Relaxed structures from a DFT study of interstitial W in MoSe2 (P63/mmc)

They can include metastable forms and reference structures, such as a clean host or a free molecule. Learned potentials proposed many of the starting structures, and made any amorphous part.

A periodic cell (Mo38Se76W, charge -2, atomic moments summing to 1.8 μB), relaxed in r2SCAN+rVV10:
115
Lattice="-11.5687 -8.5875 0 -13.2214 5.725 0 -6.6107 0 -13.0926" pbc="T T T"
W -28.129 -0.968 -12.555
Se -16.747 -7.748 -11.528
Se -14.872 -4.572 -11.516
Se -26.268 -1.996 -11.525
Se -24.782 -4.781 -11.412
Se -21.483 -4.762 -11.418
Se -18.182 -4.762 -11.423
Se -23.122 -1.891 -11.402
Se -19.826 -1.9 -11.42
Se -16.536 -1.887 -11.411
Se -13.204 -1.895 -11.404
Se -9.916 -1.901 -11.415
Se -24.786 0.964 -11.423
Se -21.488 0.957 -11.417
Se -18.182 0.967 -11.421
Se -14.872 0.961 -11.423
Se -11.568 0.961 -11.424
Se -8.289 0.968 -11.407
Se -19.843 3.802 -11.409
Se -16.528 3.822 -11.427
Mo -14.85 -6.66 -9.78
Mo -23.134 -3.812 -9.759
Mo -19.829 -3.806 -9.758
Mo -21.47 -0.949 -9.751
Mo -18.178 -0.936 -9.755
Mo -14.871 -0.942 -9.76
Mo -11.564 -0.933 -9.751
Mo -8.266 -0.947 -9.756
Mo -23.136 1.915 -9.756
Mo -19.84 1.91 -9.752
Mo -16.525 1.916 -9.762
Mo -13.214 1.907 -9.756
Mo -9.93 1.914 -9.751
Mo -18.224 -6.639 -9.729
Mo -26.449 -3.853 -9.738
Mo -16.569 -3.793 -9.733
Mo -13.174 -3.799 -9.722
Mo -24.76 -0.912 -9.723
Mo -18.175 4.727 -9.732
Se -16.503 -7.613 -8.137
Se -21.483 -4.762 -8.1
Se -18.191 -4.752 -8.078
Se -14.874 -4.772 -8.118
Se -11.55 -4.753 -8.07
Se -26.451 -1.901 -8.12
Se -23.124 -1.908 -8.088
Se -19.822 -1.9 -8.095
Se -16.523 -1.887 -8.091
Se -13.219 -1.886 -8.087
Se -9.916 -1.899 -8.097
Se -21.486 0.959 -8.094
Se -18.176 0.967 -8.1
Se -14.874 0.963 -8.101
Se -11.572 0.964 -8.088
Se -8.278 0.958 -8.084
Se -19.843 3.819 -8.086
Se -16.523 3.808 -8.082
Se -13.213 3.815 -8.093
Se -11.617 -6.666 -5.002
Se -23.152 -3.862 -5
Se -19.822 -3.863 -5.003
Se -9.951 -3.778 -5.002
Se -21.485 -0.952 -5.019
Se -18.13 -0.941 -5.003
Se -19.797 1.946 -5.004
Se -18.175 -6.692 -4.94
Se -14.888 -6.675 -4.94
Se -16.519 -3.821 -4.944
Se -13.235 -3.806 -4.94
Se -14.86 -0.95 -4.936
Se -11.578 -0.942 -4.934
Se -8.265 -0.944 -4.942
Se -4.949 -0.941 -4.94
Se -16.512 1.915 -4.939
Se -13.227 1.897 -4.934
Se -9.92 1.895 -4.937
Se -14.882 4.768 -4.943
Mo -8.263 -4.704 -3.396
Mo -23.191 -1.938 -3.392
Mo -19.775 -1.94 -3.396
Mo -13.228 -7.625 -3.295
Mo -21.486 -4.76 -3.311
Mo -18.184 -4.776 -3.297
Mo -14.875 -4.774 -3.277
Mo -11.561 -4.773 -3.313
Mo -16.522 -1.901 -3.295
Mo -13.219 -1.904 -3.27
Mo -9.923 -1.907 -3.292
Mo -6.604 -1.906 -3.296
Mo -18.188 0.951 -3.314
Mo -14.874 0.951 -3.269
Mo -11.574 0.957 -3.268
Mo -8.261 0.957 -3.276
Mo -4.957 0.957 -3.27
Mo -16.529 3.819 -3.277
Mo -13.219 3.812 -3.293
Se -21.477 -0.95 -1.837
Se -11.54 -6.688 -1.663
Se -23.132 -3.784 -1.66
Se -19.837 -3.784 -1.662
Se -9.891 -3.837 -1.661
Se -6.635 -3.833 -1.663
Se -18.206 -0.964 -1.664
Se -14.867 -6.678 -1.612
Se -16.536 -3.811 -1.626
Se -13.205 -3.827 -1.623
Se -14.881 -0.959 -1.61
Se -11.561 -0.956 -1.609
Se -8.263 -0.962 -1.624
Se -4.963 -0.958 -1.614
Se -16.547 1.901 -1.623
Se -13.225 1.918 -1.609
Se -9.915 1.93 -1.622
Se -6.614 1.918 -1.614
Se -14.868 4.778 -1.624

A periodic cell (Mo38Se76W, charge -4), relaxed in r2SCAN+rVV10:
115
Lattice="-11.5687 -8.5875 0 -13.2214 5.725 0 -6.6107 0 -13.0926" pbc="T T T"
W -28.092 -0.945 -12.568
Se -16.656 -7.708 -11.482
Se -14.871 -4.614 -11.466
Se -26.312 -1.979 -11.472
Se -24.798 -4.774 -11.356
Se -21.475 -4.769 -11.378
Se -18.162 -4.775 -11.388
Se -23.134 -1.893 -11.357
Se -19.821 -1.909 -11.377
Se -16.535 -1.911 -11.353
Se -13.208 -1.91 -11.355
Se -9.917 -1.909 -11.378
Se -24.801 0.95 -11.385
Se -21.49 0.954 -11.377
Se -18.177 0.966 -11.378
Se -14.873 0.962 -11.378
Se -11.566 0.957 -11.385
Se -8.259 0.971 -11.355
Se -19.819 3.814 -11.357
Se -16.525 3.834 -11.389
Mo -14.872 -6.674 -9.701
Mo -18.196 -6.629 -9.669
Mo -26.472 -3.854 -9.672
Mo -23.128 -3.816 -9.718
Mo -19.819 -3.818 -9.716
Mo -16.574 -3.819 -9.666
Mo -13.17 -3.815 -9.667
Mo -21.472 -0.955 -9.711
Mo -8.266 -0.955 -9.718
Mo -24.767 -0.909 -9.669
Mo -18.177 -0.939 -9.71
Mo -14.871 -0.943 -9.716
Mo -11.563 -0.939 -9.711
Mo -23.141 1.909 -9.716
Mo -19.837 1.907 -9.711
Mo -16.524 1.92 -9.717
Mo -13.211 1.902 -9.712
Mo -9.926 1.909 -9.712
Mo -18.147 4.734 -9.671
Se -16.513 -7.624 -8.057
Se -21.478 -4.77 -8.062
Se -14.871 -4.78 -8.053
Se -26.453 -1.901 -8.058
Se -19.822 -1.907 -8.057
Se -9.915 -1.905 -8.059
Se -21.486 0.954 -8.058
Se -18.178 0.966 -8.058
Se -14.872 0.963 -8.058
Se -18.198 -4.756 -8.012
Se -11.543 -4.755 -8.017
Se -23.122 -1.918 -8.047
Se -16.519 -1.888 -8.045
Se -13.22 -1.886 -8.045
Se -8.274 0.948 -8.048
Se -11.566 0.958 -8.047
Se -19.846 3.817 -8.047
Se -16.525 3.794 -8.015
Se -13.205 3.813 -8.05
Se -11.626 -6.656 -4.979
Se -23.149 -3.872 -4.977
Se -19.821 -3.871 -4.976
Se -9.958 -3.772 -4.976
Se -21.483 -0.95 -5.005
Se -18.122 -0.931 -4.977
Se -19.785 1.953 -4.978
Se -18.172 -6.691 -4.898
Se -14.889 -6.671 -4.901
Se -16.52 -3.816 -4.906
Se -13.238 -3.8 -4.901
Se -14.859 -0.946 -4.895
Se -11.577 -0.941 -4.894
Se -8.262 -0.945 -4.903
Se -4.946 -0.937 -4.897
Se -16.506 1.919 -4.898
Se -13.224 1.897 -4.894
Se -9.917 1.891 -4.899
Se -14.878 4.773 -4.906
Mo -8.261 -4.694 -3.387
Mo -23.199 -1.942 -3.388
Mo -19.769 -1.94 -3.387
Mo -13.223 -7.619 -3.26
Mo -21.486 -4.757 -3.279
Mo -18.187 -4.771 -3.26
Mo -11.558 -4.772 -3.281
Mo -16.527 -1.895 -3.258
Mo -9.921 -1.91 -3.256
Mo -6.603 -1.911 -3.259
Mo -18.189 0.953 -3.279
Mo -13.212 3.818 -3.258
Mo -14.877 -4.77 -3.237
Mo -13.22 -1.9 -3.229
Mo -14.871 0.954 -3.228
Mo -11.57 0.957 -3.228
Mo -8.259 0.955 -3.236
Mo -4.954 0.961 -3.229
Mo -16.523 3.824 -3.236
Se -21.484 -0.951 -1.8
Se -14.86 -6.675 -1.571
Se -11.52 -6.689 -1.632
Se -23.125 -3.764 -1.63
Se -19.842 -3.765 -1.631
Se -16.54 -3.805 -1.585
Se -13.201 -3.827 -1.586
Se -9.878 -3.85 -1.629
Se -6.647 -3.848 -1.628
Se -18.227 -0.964 -1.629
Se -14.886 -0.957 -1.569
Se -11.557 -0.959 -1.569
Se -8.262 -0.966 -1.583
Se -4.963 -0.959 -1.575
Se -16.548 1.903 -1.585
Se -13.219 1.926 -1.57
Se -9.912 1.936 -1.585
Se -6.614 1.923 -1.574
Se -14.859 4.785 -1.585

A periodic cell (Mo38Se76W, charge -3, atomic moments summing to 0.9 μB), relaxed in r2SCAN+rVV10:
115
Lattice="-11.5687 -8.5875 0 -13.2214 5.725 0 -6.6107 0 -13.0926" pbc="T T T"
W -28.092 -0.937 -12.543
Se -16.71 -7.714 -11.508
Se -26.266 -1.973 -11.48
Se -24.784 -4.785 -11.372
Se -21.479 -4.773 -11.376
Se -18.169 -4.769 -11.381
Se -14.863 -4.611 -11.438
Se -23.123 -1.897 -11.352
Se -19.822 -1.914 -11.376
Se -16.532 -1.91 -11.362
Se -13.204 -1.915 -11.354
Se -9.918 -1.915 -11.373
Se -21.489 0.946 -11.374
Se -14.872 0.95 -11.382
Se -11.567 0.948 -11.384
Se -24.791 0.955 -11.376
Se -18.178 0.955 -11.383
Se -8.278 0.962 -11.361
Se -19.836 3.801 -11.373
Se -16.522 3.823 -11.395
Mo -14.869 -6.694 -9.718
Mo -18.205 -6.646 -9.684
Mo -26.446 -3.848 -9.699
Mo -23.132 -3.823 -9.717
Mo -19.825 -3.82 -9.714
Mo -16.575 -3.806 -9.67
Mo -13.157 -3.811 -9.659
Mo -21.465 -0.96 -9.706
Mo -14.871 -0.952 -9.714
Mo -8.264 -0.959 -9.72
Mo -24.758 -0.91 -9.668
Mo -18.174 -0.947 -9.712
Mo -11.564 -0.945 -9.707
Mo -23.134 1.904 -9.709
Mo -19.835 1.901 -9.717
Mo -16.525 1.911 -9.727
Mo -13.213 1.898 -9.717
Mo -9.93 1.903 -9.711
Mo -18.171 4.742 -9.702
Se -16.515 -7.63 -8.075
Se -21.482 -4.776 -8.059
Se -14.872 -4.792 -8.066
Se -26.45 -1.909 -8.068
Se -19.817 -1.913 -8.052
Se -9.911 -1.908 -8.055
Se -21.477 0.951 -8.054
Se -18.174 0.962 -8.063
Se -14.876 0.96 -8.063
Se -19.834 3.814 -8.056
Se -16.526 3.806 -8.051
Se -13.215 3.807 -8.056
Se -18.196 -4.768 -8.024
Se -11.536 -4.761 -8.009
Se -23.118 -1.923 -8.042
Se -16.52 -1.89 -8.04
Se -13.22 -1.887 -8.036
Se -8.274 0.945 -8.048
Se -11.571 0.955 -8.047
Se -11.623 -6.66 -4.975
Se -23.149 -3.876 -4.976
Se -19.818 -3.872 -4.973
Se -9.945 -3.78 -4.96
Se -21.483 -0.955 -4.991
Se -18.125 -0.936 -4.97
Se -19.796 1.943 -4.961
Se -18.172 -6.694 -4.898
Se -14.889 -6.674 -4.902
Se -16.518 -3.818 -4.906
Se -13.233 -3.804 -4.901
Se -14.857 -0.949 -4.895
Se -11.572 -0.946 -4.892
Se -8.26 -0.949 -4.898
Se -4.948 -0.943 -4.896
Se -16.51 1.915 -4.898
Se -13.224 1.893 -4.896
Se -9.915 1.888 -4.899
Se -14.881 4.768 -4.907
Mo -8.261 -4.713 -3.355
Mo -23.199 -1.949 -3.381
Mo -19.769 -1.946 -3.376
Mo -13.225 -7.624 -3.261
Mo -21.483 -4.761 -3.279
Mo -18.183 -4.774 -3.259
Mo -11.556 -4.773 -3.276
Mo -16.523 -1.899 -3.257
Mo -6.602 -1.912 -3.251
Mo -18.187 0.949 -3.272
Mo -13.214 3.812 -3.26
Mo -14.874 -4.772 -3.238
Mo -13.216 -1.903 -3.229
Mo -9.919 -1.912 -3.249
Mo -14.871 0.951 -3.229
Mo -11.569 0.954 -3.229
Mo -8.258 0.953 -3.235
Mo -4.954 0.957 -3.229
Mo -16.525 3.82 -3.236
Se -21.49 -0.985 -1.793
Se -14.861 -6.678 -1.573
Se -11.528 -6.695 -1.634
Se -23.129 -3.778 -1.63
Se -19.837 -3.778 -1.628
Se -16.535 -3.809 -1.586
Se -13.201 -3.829 -1.585
Se -9.886 -3.847 -1.618
Se -6.637 -3.846 -1.618
Se -18.218 -0.968 -1.627
Se -14.881 -0.959 -1.57
Se -11.557 -0.958 -1.567
Se -8.259 -0.965 -1.579
Se -4.96 -0.959 -1.572
Se -16.544 1.901 -1.583
Se -13.22 1.921 -1.572
Se -9.912 1.933 -1.585
Se -6.612 1.92 -1.574
Se -14.86 4.781 -1.588

A periodic cell (Mo38Se76W, charge -1, atomic moments summing to 2.7 μB), relaxed in r2SCAN+rVV10:
115
Lattice="-11.5687 -8.5875 0 -13.2214 5.725 0 -6.6107 0 -13.0926" pbc="T T T"
W -28.241 -0.91 -12.541
Se -16.77 -7.809 -11.491
Se -14.838 -4.54 -11.467
Se -26.349 -1.96 -11.502
Se -24.79 -4.785 -11.393
Se -21.482 -4.77 -11.398
Se -18.18 -4.768 -11.4
Se -23.132 -1.894 -11.382
Se -19.823 -1.907 -11.395
Se -16.532 -1.889 -11.385
Se -13.189 -1.891 -11.374
Se -9.909 -1.908 -11.382
Se -21.483 0.948 -11.388
Se -14.868 0.948 -11.395
Se -24.778 0.972 -11.398
Se -18.179 0.956 -11.391
Se -11.562 0.954 -11.397
Se -8.294 0.952 -11.385
Se -19.848 3.777 -11.38
Se -16.536 3.804 -11.402
Mo -14.851 -6.674 -9.76
Mo -18.222 -6.658 -9.717
Mo -26.464 -3.849 -9.729
Mo -23.138 -3.819 -9.744
Mo -19.829 -3.815 -9.738
Mo -16.558 -3.798 -9.716
Mo -13.154 -3.791 -9.687
Mo -21.473 -0.96 -9.729
Mo -14.864 -0.953 -9.73
Mo -8.26 -0.958 -9.723
Mo -24.777 -0.907 -9.711
Mo -18.175 -0.946 -9.728
Mo -11.556 -0.936 -9.719
Mo -23.129 1.906 -9.725
Mo -19.838 1.894 -9.719
Mo -16.521 1.905 -9.735
Mo -13.212 1.901 -9.735
Mo -9.926 1.907 -9.728
Mo -18.184 4.702 -9.702
Se -16.502 -7.623 -8.115
Se -21.486 -4.763 -8.081
Se -18.184 -4.764 -8.065
Se -14.865 -4.784 -8.097
Se -26.448 -1.909 -8.103
Se -23.135 -1.915 -8.078
Se -19.823 -1.913 -8.073
Se -16.52 -1.9 -8.067
Se -13.209 -1.885 -8.051
Se -9.909 -1.908 -8.066
Se -21.482 0.941 -8.065
Se -18.169 0.954 -8.07
Se -14.866 0.955 -8.076
Se -11.567 0.966 -8.061
Se -8.271 0.955 -8.06
Se -16.514 3.798 -8.057
Se -13.22 3.816 -8.082
Se -11.54 -4.768 -8.041
Se -19.841 3.8 -8.049
Se -11.609 -6.671 -4.97
Se -23.15 -3.861 -4.976
Se -19.812 -3.869 -4.98
Se -9.941 -3.781 -4.968
Se -21.476 -0.956 -4.995
Se -18.121 -0.943 -4.98
Se -19.796 1.944 -4.976
Se -18.168 -6.697 -4.918
Se -14.882 -6.679 -4.912
Se -16.511 -3.826 -4.921
Se -13.229 -3.809 -4.915
Se -14.852 -0.951 -4.914
Se -11.572 -0.944 -4.91
Se -8.261 -0.945 -4.917
Se -4.946 -0.943 -4.915
Se -16.508 1.914 -4.917
Se -13.224 1.897 -4.912
Se -9.916 1.892 -4.917
Se -14.88 4.768 -4.919
Mo -8.252 -4.713 -3.364
Mo -23.178 -1.941 -3.364
Mo -19.762 -1.945 -3.376
Mo -13.222 -7.63 -3.267
Mo -21.48 -4.762 -3.292
Mo -18.175 -4.784 -3.275
Mo -14.869 -4.775 -3.251
Mo -11.557 -4.775 -3.287
Mo -16.51 -1.903 -3.274
Mo -9.917 -1.905 -3.265
Mo -6.6 -1.907 -3.27
Mo -18.181 0.951 -3.291
Mo -8.256 0.956 -3.253
Mo -16.525 3.818 -3.253
Mo -13.217 3.813 -3.27
Mo -13.213 -1.906 -3.247
Mo -14.87 0.95 -3.249
Mo -11.569 0.957 -3.247
Mo -4.953 0.954 -3.245
Se -21.442 -0.97 -1.826
Se -14.864 -6.681 -1.588
Se -11.535 -6.69 -1.638
Se -23.128 -3.792 -1.64
Se -19.825 -3.795 -1.644
Se -16.531 -3.813 -1.606
Se -13.2 -3.828 -1.6
Se -9.889 -3.837 -1.638
Se -6.625 -3.833 -1.639
Se -18.19 -0.968 -1.646
Se -14.874 -0.959 -1.589
Se -11.558 -0.955 -1.588
Se -8.259 -0.96 -1.6
Se -4.959 -0.961 -1.59
Se -16.541 1.899 -1.602
Se -13.222 1.917 -1.589
Se -9.911 1.931 -1.603
Se -6.61 1.914 -1.59
Se -14.866 4.773 -1.599

A periodic cell (Mo38Se76W, charge +1, atomic moments summing to 0.9 μB), relaxed in r2SCAN+rVV10:
115
Lattice="-11.5687 -8.5875 0 -13.2214 5.725 0 -6.6107 0 -13.0926" pbc="T T T"
Se -24.798 -4.762 -11.464
Se -21.484 -4.764 -11.464
Se -14.869 -4.763 -11.462
Se -26.439 -1.904 -11.462
Se -23.136 -1.904 -11.474
Se -19.829 -1.913 -11.465
Se -16.523 -1.915 -11.466
Se -13.212 -1.896 -11.467
Se -24.781 0.965 -11.466
Se -21.485 0.956 -11.464
Se -18.177 0.952 -11.462
Se -14.883 0.963 -11.465
Se -11.574 0.96 -11.463
Se -16.56 -7.65 -11.38
Se -18.176 -4.785 -11.446
Se -9.899 -1.894 -11.447
Se -8.229 0.941 -11.382
Se -16.542 3.83 -11.445
Se -19.828 3.857 -11.38
Mo -14.853 -6.662 -9.795
Mo -26.448 -3.813 -9.795
Mo -23.135 -3.808 -9.811
Mo -19.826 -3.817 -9.797
Mo -16.527 -3.816 -9.795
Mo -13.218 -3.806 -9.81
Mo -24.785 -0.951 -9.811
Mo -21.487 -0.952 -9.811
Mo -18.175 -0.955 -9.809
Mo -14.873 -0.95 -9.81
Mo -11.563 -0.95 -9.796
Mo -23.134 1.918 -9.797
Mo -19.831 1.888 -9.796
Mo -16.529 1.916 -9.795
Mo -13.225 1.912 -9.808
Mo -9.936 1.923 -9.797
Mo -18.179 -6.631 -9.71
Mo -8.3 -0.972 -9.711
Mo -18.141 4.752 -9.709
Se -16.5 -7.614 -8.094
Se -21.493 -4.76 -8.142
Se -14.859 -4.757 -8.14
Se -11.57 -4.769 -8.15
Se -18.177 -4.723 -8.098
Se -26.429 -1.898 -8.14
Se -23.136 -1.904 -8.149
Se -19.833 -1.901 -8.149
Se -16.521 -1.9 -8.146
Se -13.225 -1.902 -8.147
Se -9.952 -1.925 -8.098
Se -21.485 0.946 -8.14
Se -18.178 0.943 -8.139
Se -14.872 0.952 -8.147
Se -11.579 0.965 -8.14
Se -8.289 0.973 -8.094
Se -19.832 3.789 -8.093
Se -16.489 3.798 -8.097
Se -13.214 3.822 -8.149
Se -14.912 -6.66 -4.995
Se -11.568 -6.651 -5
Se -23.111 -3.835 -4.999
Se -19.822 -3.827 -4.953
Se -13.222 -3.806 -4.954
Se -9.915 -3.808 -4.952
Se -4.972 -0.965 -4.953
Se -21.449 -0.938 -4.995
Se -16.541 1.895 -4.953
Se -13.223 1.861 -4.995
Se -9.907 1.898 -4.951
Se -14.901 4.751 -4.999
Se -18.187 -6.684 -4.944
Se -16.528 -3.814 -4.945
Se -18.175 -0.96 -4.946
Se -14.88 -0.962 -4.947
Se -11.568 -0.962 -4.943
Se -8.265 -0.958 -4.943
Se -19.831 1.907 -4.943
Mo -13.26 -7.614 -3.384
Mo -23.1 -1.89 -3.382
Mo -13.221 3.769 -3.383
Mo -21.465 -4.786 -3.295
Mo -18.175 -4.774 -3.285
Mo -14.872 -4.778 -3.297
Mo -11.57 -4.75 -3.297
Mo -8.267 -4.781 -3.296
Mo -19.838 -1.913 -3.297
Mo -16.528 -1.912 -3.282
Mo -13.226 -1.908 -3.284
Mo -9.914 -1.91 -3.282
Mo -6.616 -1.911 -3.282
Mo -18.183 0.944 -3.283
Mo -8.265 0.946 -3.281
Mo -14.873 0.954 -3.297
Mo -11.574 0.955 -3.296
Mo -4.953 0.951 -3.298
Mo -16.548 3.8 -3.298
Se -11.572 -6.719 -1.713
Se -23.172 -3.803 -1.711
Se -14.841 4.787 -1.712
Se -14.859 -6.692 -1.648
Se -19.827 -3.822 -1.63
Se -16.517 -3.825 -1.627
Se -13.224 -3.815 -1.631
Se -9.916 -3.818 -1.629
Se -6.62 -3.827 -1.627
Se -21.501 -0.968 -1.645
Se -18.189 -0.966 -1.626
Se -8.265 -0.959 -1.618
Se -4.961 -0.959 -1.63
Se -14.877 -0.947 -1.627
Se -11.571 -0.949 -1.628
Se -16.531 1.9 -1.631
Se -13.224 1.923 -1.646
Se -9.916 1.902 -1.629
Se -6.603 1.9 -1.629
W 0 0 0

A periodic cell (Mo38Se76W, charge +3, atomic moments summing to 2.8 μB), relaxed in r2SCAN+rVV10:
115
Lattice="-11.5687 -8.5875 0 -13.2214 5.725 0 -6.6107 0 -13.0926" pbc="T T T"
Se -24.801 -4.777 -11.457
Se -21.5 -4.765 -11.458
Se -14.855 -4.763 -11.457
Se -26.419 -1.916 -11.457
Se -23.136 -1.921 -11.462
Se -19.831 -1.934 -11.457
Se -16.519 -1.932 -11.456
Se -13.215 -1.91 -11.456
Se -24.779 0.947 -11.458
Se -21.492 0.918 -11.459
Se -18.171 0.914 -11.457
Se -14.886 0.941 -11.456
Se -11.597 0.948 -11.456
Se -16.518 -7.641 -11.408
Se -18.177 -4.779 -11.445
Se -9.921 -1.922 -11.446
Se -8.271 0.946 -11.408
Se -19.831 3.799 -11.415
Se -16.523 3.8 -11.446
Mo -18.178 -6.667 -9.755
Mo -14.837 -6.67 -9.798
Mo -26.447 -3.823 -9.791
Mo -23.144 -3.823 -9.799
Mo -19.835 -3.837 -9.791
Mo -16.52 -3.835 -9.79
Mo -13.21 -3.819 -9.799
Mo -24.78 -0.964 -9.799
Mo -21.485 -0.976 -9.799
Mo -18.175 -0.981 -9.798
Mo -14.873 -0.966 -9.796
Mo -11.566 -0.957 -9.791
Mo -8.283 -0.979 -9.758
Mo -23.129 1.896 -9.793
Mo -19.831 1.856 -9.8
Mo -16.535 1.892 -9.791
Mo -13.235 1.9 -9.797
Mo -9.951 1.917 -9.799
Mo -18.159 4.745 -9.757
Se -16.503 -7.634 -8.125
Se -21.5 -4.78 -8.133
Se -18.177 -4.769 -8.115
Se -14.854 -4.777 -8.132
Se -11.562 -4.781 -8.137
Se -26.43 -1.91 -8.132
Se -23.136 -1.921 -8.134
Se -19.832 -1.927 -8.136
Se -16.521 -1.925 -8.134
Se -13.219 -1.914 -8.135
Se -9.928 -1.927 -8.117
Se -21.479 0.928 -8.134
Se -18.185 0.923 -8.133
Se -14.88 0.939 -8.134
Se -11.581 0.955 -8.133
Se -8.286 0.954 -8.126
Se -19.832 3.778 -8.126
Se -16.515 3.795 -8.117
Se -13.225 3.809 -8.135
Se -18.175 -6.671 -4.957
Se -14.885 -6.658 -4.976
Se -11.569 -6.64 -4.967
Se -23.114 -3.816 -4.967
Se -19.819 -3.817 -4.96
Se -16.52 -3.801 -4.959
Se -13.215 -3.786 -4.959
Se -9.922 -3.791 -4.959
Se -4.97 -0.953 -4.961
Se -21.472 -0.936 -4.975
Se -18.181 -0.948 -4.958
Se -14.879 -0.938 -4.959
Se -11.568 -0.935 -4.956
Se -8.264 -0.942 -4.958
Se -19.839 1.919 -4.955
Se -16.547 1.914 -4.96
Se -13.223 1.907 -4.978
Se -9.9 1.918 -4.959
Se -14.897 4.772 -4.968
Mo -13.242 -7.608 -3.336
Mo -21.449 -4.779 -3.294
Mo -18.165 -4.763 -3.295
Mo -14.865 -4.755 -3.302
Mo -8.271 -4.759 -3.3
Mo -11.569 -4.719 -3.292
Mo -23.117 -1.883 -3.335
Mo -19.834 -1.905 -3.302
Mo -16.527 -1.896 -3.297
Mo -13.225 -1.881 -3.295
Mo -9.915 -1.886 -3.294
Mo -6.621 -1.899 -3.293
Mo -18.19 0.956 -3.294
Mo -14.881 0.973 -3.303
Mo -11.565 0.974 -3.302
Mo -8.256 0.96 -3.294
Mo -4.953 0.96 -3.302
Mo -16.563 3.808 -3.295
Mo -13.222 3.805 -3.338
Se -11.57 -6.661 -1.678
Se -23.129 -3.808 -1.684
Se -14.882 4.779 -1.685
Se -14.877 -6.662 -1.647
Se -19.804 -3.811 -1.637
Se -16.514 -3.803 -1.637
Se -13.229 -3.776 -1.635
Se -9.908 -3.78 -1.634
Se -6.621 -3.809 -1.634
Se -18.185 -0.953 -1.636
Se -21.48 -0.941 -1.647
Se -14.881 -0.931 -1.637
Se -11.569 -0.928 -1.636
Se -8.264 -0.941 -1.631
Se -4.982 -0.946 -1.636
Se -16.546 1.901 -1.636
Se -13.223 1.917 -1.647
Se -9.9 1.903 -1.635
Se -6.599 1.915 -1.636
W 0 0 0

A periodic cell (Mo38Se76W, charge -2, atomic moments summing to 1.8 μB), relaxed in r2SCAN+rVV10 with forces of up to 0.11 eV/Å left:
115
Lattice="-11.5687 -8.5875 0 -13.2214 5.725 0 -6.6107 0 -13.0926" pbc="T T T"
Se -16.533 -7.642 -11.518
Se -21.492 -4.757 -11.453
Se -14.865 -4.751 -11.467
Se -18.185 -4.73 -11.487
Se -26.427 -1.907 -11.463
Se -8.307 0.949 -11.5
Se -19.849 3.784 -11.479
Se -16.499 3.796 -11.476
Se -24.785 -4.779 -11.436
Se -23.127 -1.894 -11.431
Se -19.833 -1.886 -11.436
Se -16.518 -1.889 -11.44
Se -13.216 -1.892 -11.439
Se -9.939 -1.915 -11.439
Se -18.172 0.95 -11.436
Se -24.783 0.965 -11.437
Se -21.492 0.951 -11.43
Se -14.86 0.955 -11.436
Se -11.576 0.96 -11.445
Mo -18.217 -6.667 -9.88
Mo -18.186 4.74 -9.862
Mo -14.884 -6.679 -9.833
Mo -26.444 -3.814 -9.798
Mo -23.138 -3.811 -9.781
Mo -19.832 -3.806 -9.797
Mo -16.526 -3.811 -9.805
Mo -13.22 -3.806 -9.789
Mo -18.175 -0.95 -9.773
Mo -8.267 -0.953 -9.815
Mo -24.789 -0.949 -9.787
Mo -21.483 -0.948 -9.764
Mo -14.868 -0.948 -9.773
Mo -11.569 -0.944 -9.773
Mo -23.138 1.913 -9.768
Mo -19.834 1.904 -9.785
Mo -16.517 1.91 -9.785
Mo -13.218 1.91 -9.769
Mo -9.924 1.914 -9.798
Se -16.605 -7.663 -8.289
Se -18.177 -4.789 -8.161
Se -14.882 -4.777 -8.155
Se -26.457 -1.901 -8.154
Se -8.253 0.965 -8.166
Se -19.826 3.829 -8.155
Se -21.477 -4.766 -8.131
Se -11.577 -4.768 -8.115
Se -23.144 -1.906 -8.113
Se -19.825 -1.912 -8.114
Se -16.522 -1.917 -8.12
Se -13.218 -1.907 -8.111
Se -9.9 -1.891 -8.121
Se -21.479 0.963 -8.107
Se -18.172 0.965 -8.119
Se -14.873 0.961 -8.11
Se -11.556 0.966 -8.114
Se -16.541 3.835 -8.147
Se -13.227 3.829 -8.119
Se -15.384 -7.035 -5.789
Se -18.238 -6.651 -4.854
Se -9.887 -3.831 -4.879
Se -4.937 -1.072 -4.854
Se -18.238 -0.965 -4.853
Se -19.853 1.876 -4.859
Se -11.581 -6.72 -4.845
Se -23.183 -3.893 -4.804
Se -13.227 -3.859 -4.838
Se -19.877 -3.835 -4.836
Se -16.594 -3.761 -4.813
Se -21.526 -0.997 -4.832
Se -14.918 -1.021 -4.794
Se -11.579 -1.014 -4.834
Se -8.258 -0.974 -4.847
Se -16.527 1.833 -4.83
Se -13.22 1.792 -4.831
Se -9.932 1.865 -4.849
Se -14.822 4.623 -4.812
W -13.992 -6.208 -4.168
Mo -4.9 0.953 -3.333
Mo -21.51 -4.825 -3.178
Mo -8.276 -4.788 -3.185
Mo -18.213 -4.737 -3.166
Mo -11.465 -4.745 -3.175
Mo -9.901 -1.951 -3.186
Mo -19.869 -1.921 -3.178
Mo -6.605 -1.949 -3.192
Mo -18.224 0.919 -3.186
Mo -14.881 0.877 -3.157
Mo -11.551 0.88 -3.174
Mo -8.269 0.941 -3.19
Mo -16.486 3.723 -3.164
Mo -23.138 -1.963 -3.139
Mo -16.653 -1.885 -3.124
Mo -13.219 -1.937 -3.135
Mo -13.225 3.638 -3.122
Mo -12.962 -8.049 -2.966
Mo -15.068 -4.39 -2.963
Se -14.771 -6.656 -1.732
Se -4.929 -0.92 -1.594
Se -6.537 1.871 -1.595
Se -11.476 -6.687 -1.454
Se -23.148 -3.898 -1.504
Se -19.893 -3.843 -1.522
Se -9.873 -3.822 -1.489
Se -6.627 -3.827 -1.524
Se -21.501 -0.978 -1.514
Se -14.914 -1.004 -1.494
Se -11.543 -1.005 -1.508
Se -8.244 -0.968 -1.536
Se -18.278 -0.927 -1.486
Se -16.564 1.827 -1.517
Se -13.199 1.752 -1.481
Se -9.902 1.862 -1.517
Se -13.146 -3.785 -1.448
Se -16.771 -3.716 -1.32
Se -14.873 4.454 -1.32
